Simulation summary

formula	symmetry	system	theory	remark	volume [Å³ per atom]	measured
alpha-NbPt3	-	under biaxial strain of -0.5% in the (001) plane	PET-OMAD-S (machine-learned potential)	-	15.3	unstrained NbPt3 (P21/m): volume = 15.35 Å³/atom (diffraction)
tetragonal NaPb2GaO4	I-42m	-	r²SCAN	-	17.4	-
rhombohedral MgCd4S4Te	R3m	uniaxial strain ε = +2.4% along [0001]	HSE	-	26.9	-
CoAu4Ni2Cu	P4mm	-	HSE	doubtful: the cell isn't fully relaxed	15.1	-
PuRh2	Fd-3m	-	HSEsol	-	16.9	volume = 17.49 Å³/atom (diffraction)
tetragonal Cr2NiAu	P4/mmm	-	LDA	-	12.3	-
Na4SnPb3Br12	I4/m	-	r²SCAN	-	36.8	-
MgLaNi4	F-43m	-	PET-OMAD-S (machine-learned potential)	-	14.5	-
FeGa4Al	I4/mcm	+2% uniaxial strain along [110]	GGA-PBEsol	-	15.4	-
Sn5Pb4Si	Cm	-	r²SCAN	-	36.1	-
Nb5Fe	P4/mmm	-	GGA-PBEsol	-	16.2	-
monoclinic Sb4GaP3As2	Cm	-	GGA-PBEsol	-	22.3	-